Calculated properties

| formula | symmetry | case | method | remark | result | measured |
|---|---|---|---|---|---|---|
| HfCoNiSi2 | I-4m2 | - | PW91 | - | DOS within ~0.2 eV of E_F 0.688 states/eV per atom; spin polarisation in the vicinity of the Fermi level 6.30 %; maximum local spin moment 0.279 μB | - |
| SrBaTi2O6 | P4/mmm, tetragonal | - | DFT (LDA) | doubtful: it includes the strain energy of another functional's geometry | ΔH_f -3.66 eV per atom | - |
| zinc-blende SiGe | F-43m, cubic | under biaxial strain of -0.75% in the (001) plane | DFT-PBEsol | - | theoretical band-gap energy 0.38 eV | Si0.5Ge0.5 (alloy, amorphous): optical gap 1.43 eV (film, hydrogenated a-Si,Ge:H, about 50 at.% Ge, magnetron sputtered, Tauc plot) |
| Hf3TiO8 | P-4m2, tetragonal | - | DFT (LDA) | doubtful | directionally averaged hole effective mass (harmonic mean) 1.693 mₑ | - |
| InGaNSb | Pmc2_1, orthorhombic | under uniaxial strain of -1% in the [001] direction | PET-OMAD-S (machine-learned potential) | - | elastic strain energy 0.719 meV atom⁻¹; uniaxial normal stress (compression negative) -1.088 GPa | - |
| Ruddlesden-Popper Sr2SnO4 | I4/mmm, tetragonal | under biaxial strain of -2.4% in the (100) plane | HSE06@PBE | - | theoretical min. direct gap 5.266 eV | unstrained Sr2SnO4 (Cmce): optical gap 4.6 eV (roughly, at an unstated temperature, by optical absorption) |
| Hf3V3C4 | P3m1, trigonal | - | MACE-MPA-0 (machine-learned potential) | - | ΔH_f -0.46 eV per atom | - |
| In3Al2BAs6 | Cm, monoclinic | - | DFT-PBEsol | doubtful: it includes the strain energy of another functional's geometry | ΔH_f -0.10 eV per atom | - |
| B1 AlSb | - | - | DFT (LDA) | - | average volume per atom 22.6 Å³/atom | AlSb (F-43m): volume 28.86 Å³/atom (diffraction) |
| TaNbSe5 | Cm | +1.5% uniaxial strain along [001] | DFT-PBE | - | unit cell dimension a 10.19 Å; length of lattice vector b 8.597 Å; lattice constant c 6.791 Å; D_calc 4.911 g/cm³; mean NN distance 2.402 Å; shortest Ta–X distance (X in the first shell) 2.358 Å | - |
| Hf2ZrTiO8 | Pmm2, orthorhombic | - | DFT-r2SCAN | - | theoretical min. direct gap 3.258 eV | - |
| CuO | Fm-3m, cubic | - | DFT-PBEsol | - | D_calc 7.242 g/cm³; mean NN distance 2.089 Å; unit cell dimension a 4.178 Å; mean distance between the oxygen site and the 6 closest atoms 2.089 Å | CuO (monoclinic, C2/c): density 6.45 g/cm³ (293 K) |
| Mo2SSe3 | - | sheet, in-plane strain: -0.8%, biaxial | PET-MAD-S 1.6 (machine-learned potential) | - | elastic strain energy 1.652 meV atom⁻¹; average in-plane stress (tensile positive) -1.079 N/m | - |
| LaInAs | I4_1md, tetragonal | - | DFT-PBE | - | D_calc 6.440 g/cm³; mean NN distance 2.931 Å; unit cell dimension a 4.148 Å; lattice constant c 19.70 Å; mean distance between the arsenic site and the 3 closest atoms 2.890 Å | - |
| Er2Co3CrGe4 | P-4m2, tetragonal | - | DFT-PBE | - | ΔH_f -0.53 eV per atom | - |
| beta-PbF2 | - | orthorhombic Aea2 starting geometry | DFT-PBEsol | - | D_calc 7.941 g/cm³; mean NN distance 2.554 Å; unit cell dimension a 5.897 Å; shortest Pb nearest-neighbor distance 2.554 Å | density 7.763 g/cm³ (fluorite, single crystal, 291 K), a = 5.927 Å (β, fluorite type) |
| Sn3Si3C4Ge2 | Cm, monoclinic | - | DFT-PBEsol | - | ΔH_f 0.45 eV per atom | - |
| ScAlN2 | P4/mmm | -2% uniaxial strain along [100] | RPBE | without LO-TO splitting | highest Γ-point phonon frequency 597 cm^-1 | - |
| Mg6AuSb | Amm2, orthorhombic | - | DFT (LDA) | doubtful | DOS within ~0.2 eV of E_F 0.331 states/eV per atom | - |
| Mg2ZrO4 | Imma | +3% uniaxial strain along [010] | DFT-PBE | doubtful | directionally averaged hole effective mass (harmonic mean) 1.248 mₑ | - |
| CdHgZnS3 | Imm2, orthorhombic | shear strain of +2.25% between the [001] and [100] directions | DFT (LDA) | - | directionally averaged hole effective mass (harmonic mean) 0.188 mₑ; elastic strain energy 1.116 meV atom⁻¹; shear stress 0.715 GPa | - |
| WMo | Imma | - | PET-MAD-S 1.6 (machine-learned potential) | - | ΔH_f -0.01 eV per atom | - |
| PdNiSi4 | R-3m, rhombohedral | at 2.5 GPa | LAK | - | DOS within ~0.2 eV of E_F 0.306 states/eV per atom | - |
| orthorhombic LaScO3 | - | +4.5% [100] uniaxial strain, lateral dimensions fixed | DFT-r2SCAN | without LO-TO splitting | highest Γ-point phonon frequency 623 cm^-1 | - |